Calculated properties

pyrochlore Lu₂Zr₂O₇ was studied in DFT (r2SCAN), where its lattice parameter a equals 10.41 angstrom, its density equals 7.584 g/cm^3 and its average nearest-neighbour interatomic distance equals 2.126 angstrom.
GeC in P6₃/mmc (-3.6% uniaxial strain along [0001]) was studied in r2SCAN+rVV10, where its lattice parameter a equals 3.215 angstrom, its density equals 4.520 g/cm^3, its average nearest-neighbour interatomic distance equals 1.856 angstrom, its smallest first-neighbour distance of carbon equals 1.856 angstrom, its largest C–ligand distance in the first coordination shell equals 1.856 angstrom and its average lateral strain equals 0.012 %.
Sc₆CoNi in Pmmm (-2.4% uniaxial strain along [010]) was studied in DFT-PBEsol, where its lattice parameter a equals 3.158 angstrom, its unit cell dimension b equals 6.166 angstrom, its c-axis length equals 7.942 angstrom, its density equals 4.159 g/cm^3, its average nearest-neighbour interatomic distance equals 2.767 angstrom and its smallest first-neighbour distance of scandium equals 2.658 angstrom.
SiSe₂ in P2₁/c (-1% uniaxial strain along [010]) was studied in hybrid DFT (HSE06), where its lattice parameter a equals 7.898 angstrom, its unit cell dimension b equals 7.923 angstrom, its c-axis length equals 15.89 angstrom, its density equals 3.807 g/cm^3, its average nearest-neighbour interatomic distance equals 2.282 angstrom and its smallest first-neighbour distance of selenium equals 2.276 angstrom. Experimentally, unstrained SiSe2 (phase not stated) has a density of 3.665 g/cm³.
Within DFT-PBEsol, KPrS₂ in R3̄m is found to have a lattice parameter a of 4.124 angstrom, a c-axis length of 21.73 angstrom, a density of 3.799 g/cm^3 and an average nearest-neighbour interatomic distance of 2.906 angstrom. When it is measured, a = 4.192, c = 21.892 Å (302 K, diffraction).
CsNaTlBi in R3m was studied in DFT (r2SCAN), where its lattice parameter a equals 5.308 angstrom, its c-axis length equals 20.71 angstrom, its density equals 5.610 g/cm^3 and its average nearest-neighbour interatomic distance equals 3.373 angstrom.
V2MoFe in Fm-3m was studied in DFT (r2SCAN), where its lattice parameter a equals 5.903 angstrom, its density equals 8.193 g/cm^3 and its average nearest-neighbour interatomic distance equals 2.556 angstrom.
Ca2Au2Ag3 in C2/m was studied in DFT (r2SCAN), where its lattice parameter a equals 10.16 angstrom, its unit cell dimension b equals 4.476 angstrom, its c-axis length equals 7.117 angstrom, its density equals 8.694 g/cm^3, its average nearest-neighbour interatomic distance equals 2.884 angstrom and its lattice angle β of the conventional cell equals 109.6 deg.